Al2Ga4N2P3As (P1) by r2SCAN meta-GGA -> volume 17.2 A^3/atom
Ti-Au-Al compound Ti3AuAl2 (Cmmm) by r²SCAN+SOC -> volume 16.0 A^3/atom
In3NP2 (Imm2) by r²SCAN+D3(BJ)-ATM -> volume 21.7 A^3/atom
Li-Pt-Sn compound LiPtSn (F-43m) by r²SCAN+rVV10 -> volume 19.2 A^3/atom
KHSeO3 (P-1) by HSE06 hybrid DFT -> volume 15.0 A^3/atom
MoO2 (molybdenum oxide) (Fm-3m) by HSE06 hybrid DFT -> volume 9.8 A^3/atom [lab value: MoO2 (P21/c): volume = 10.83 Å³/atom (diffraction)]
Sc-Ni-Zn compound Sc2Ni3Zn (P6_3/mmc) by r2SCAN meta-GGA -> volume 14.1 A^3/atom
PbHgSeS (Pm) by HSE06 hybrid DFT -> volume 28.5 A^3/atom
Ca-Co-Sn compound CaCo4Sn6 (I-42m) by DFT (PBEsol) -> volume 18.5 A^3/atom
Hg2Cd3S3Te2 (Cm) by SevenNet-0 (machine-learned potential) -> volume 30.3 A^3/atom
WIrO4 (tungsten iridium oxide) (Cmmm) by DFT-LDA -> volume 10.7 A^3/atom
Ag-Cd compound AgCd (Pm-3m) by DFT-LDA -> volume 17.8 A^3/atom [lab value: volume = 18.46 Å³/atom (diffraction)]